DFT results

| Formula | Space group | Case | Functional | Remark | Result | experiment |
|---|---|---|---|---|---|---|
| ScTaP2Cl2 | R-3m | - | GGA-PBE | - | calculated E_gap 0.00 eV | - |
| RuGe | F-43m, #216 | - | GW (G0W0 from PBE) | - | calculated direct band gap 0.554 eV | RuGe (B20 cubic, P213): band gap = 0.15 eV (ceramic, electrical resistivity) |
| lithium auride (LiAu) | P2/m, #10 | - | PET-MAD-S 1.6 (machine-learned potential) | - | E_f -0.48 eV atom⁻¹ | - |
| Sc4GaAl3N8 | Pm | - | GGA-PBEsol | - | cell volume per atom 10.0 Å^3/atom | - |
| orthorhombic tridymite (silica) | C222_1, #20 | - | MACE-MPA-0 (machine-learned potential) | - | cell volume per atom 15.8 Å^3/atom | volume = 15.08 Å³/atom (diffraction) |
| Ir2GeSi | Pmn21 | - | SCAN | doubtful: it includes the strain energy of another functional's geometry | E_f -0.55 eV atom⁻¹ | - |
| ScZr2C3 | I4/mmm, #139 | +3% biaxial strain in the (110) plane | GGA-PBE | - | density of electronic states g(E) within roughly 0.2 eV on either side of the Fermi level 0.336 states/eV per atom | - |
| Mg2ZnO3 | P-3m1, #164 | +1.2% biaxial strain in the (0001) plane | r²SCAN | - | calculated direct band gap 3.685 eV | - |
| perovskite cesium cadmium fluoride | - | +3% biaxial strain in the (111) plane, other dimensions held | HSE06@PBE | - | calculated direct band gap 5.923 eV | - |
| hexagonal lithium iodide | - | +2.4% biaxial strain in the (0001) plane | GGA-PBE | - | strain energy 2.683 meV per atom; half-trace of the in-plane stress tensor (compression negative) 0.553 GPa | - |
| NbAl5 | P6_322, #182 | - | rSCAN | - | E_f -0.24 eV atom⁻¹ | - |
| wurtzite magnesium telluride | - | +1% biaxial strain in the (0001) plane, other dimensions held | GGA-PBEsol | - | mean clamped-ion dielectric constant 5.565; polarization-averaged long-wavelength refractive index 2.359; optical birefringence (extraordinary minus ordinary) 0.024 | - |
| TiIr2PtSi4 | Pm, #6 | - | r²SCAN | - | smallest first-neighbour distance of titanium 2.579 Å; distance from Ti to its farthest first-shell neighbor 2.665 Å | - |
| TiMoCSi | R3m, #160 | - | r²SCAN | - | unit-cell parameter a 3.074 Å; unit-cell edge length c 19.14 Å; theoretical density 5.850 g/cm3; average nearest-neighbour interatomic distance 2.245 Å | - |
| Cs4MnNi3F12 | R-3m | - | r²SCAN | - | magnetic moment 0.55 μB/atom | - |
| ordered Mg0.5Zn0.5O | P3m1, #156 | P3m1 order with 25% unlike pairs | SevenNet-0 (machine-learned potential) | - | E_f -2.07 eV atom⁻¹ | - |